Simulation summary

Sr2Y2AgAuSe2Te4 in Amm2 was studied in r2SCAN+D3(BJ)-ATM, where its E_f equals -1.5 eV per atom.
Within optB86b-vdW, Ta2W2Nb in I4mm, tetragonal is found to have an E_f of -0.1 eV per atom.
Ga2AlB2N5 in R3m, rhombohedral was studied in rVV10, where its E_f equals -0.6 eV per atom.
Within SCAN+rVV10, ScZr2PdCu2Al3 in Amm2 is found to have an E_f of -0.7 eV per atom.
NaBiSe2 in R3m, rhombohedral was studied in r2SCAN, where its E_f equals -0.8 eV per atom.
PtGe in R-3m, rhombohedral was studied in TM (remark: doubtful: it includes the strain energy of another functional's geometry), where its E_f equals -0.3 eV per atom. Measurements on PtGe (Pnma) find a formation enthalpy of -90.79 kJ/mol, or -0.4705 eV/atom (direct synthesis calorimetry).
Within r2SCAN+D3(BJ), Lu3GaC2F4 in Cm, monoclinic (remark: doubtful: it includes the strain energy of another functional's geometry) is found to have an E_f of -2.3 eV per atom.
RbAgSeTe2 in C2/c, monoclinic was studied in HSE06 (remark: doubtful: it includes the strain energy of another functional's geometry), where its E_f equals -0.4 eV per atom.
SrCaCd2 in Fm-3m, cubic was studied in PBEsol, where its E_f equals -0.3 eV per atom.
Na2Cu2SnTe4 in C2/m, monoclinic was studied in HSE06, where its E_f equals -0.5 eV per atom.
Within rev-vdW-DF2, LaZnGe in Imma, orthorhombic (remark: doubtful: it includes the strain energy of another functional's geometry) is found to have an E_f of -0.6 eV per atom.
Within r2SCAN-L, SrCaO4 in C2 is found to have an E_f of -2.1 eV per atom.